1. H2HfSe in No. 166, (0001)-plane biaxial strain: -1%: rev-vdW-DF2 theoretical E_gap 0.55 eV
2. CaZrCu2 in P4/mmm: HSEsol theoretical E_gap 0.00 eV
3. N3PZn2 in No. 36, ε_[100] = +2%, uniaxial: DFT-HSE06 theoretical E_gap 4.12 eV [experiment: unstrained N3PZn2 (Cmc21): band gap = 3.8 eV (powder, 295 K, diffuse reflectance)]
4. half-Heusler ScPtSb in F-43m, -1% biaxial strain in the (110) plane: TPSSh theoretical E_gap 0.89 eV
5. B2F10Li3Na in No. 12, (001)-plane biaxial strain: -0.5%: GW (G0W0 from HSE06) theoretical E_gap 12.61 eV
6. Cd6HfO8 in No. 225, at the lattice parameters of Ca6HfO8: HISS theoretical E_gap 2.31 eV
7. HfSi5C6 in R3: GW (G0W0 from PBE) theoretical E_gap 2.06 eV
8. TaAu2 in P63/mmc: HISS+SOC theoretical E_gap 0.00 eV
9. Pb2Rb2STe2 in No. 12: vdW-DF3-opt2 theoretical E_gap 0.99 eV
10. Br2ClI3K2Zr in No. 8: TASK (remark: doubtful: the cell's symmetry or starting geometry may have kept it from a lower structure) theoretical E_gap 2.80 eV
11. GeSi2VZr2 in No. 65: DFT-HSE06 theoretical E_gap 0.00 eV
12. BiIn3O7 in No. 63: DFT-HSE06 theoretical E_gap 1.21 eV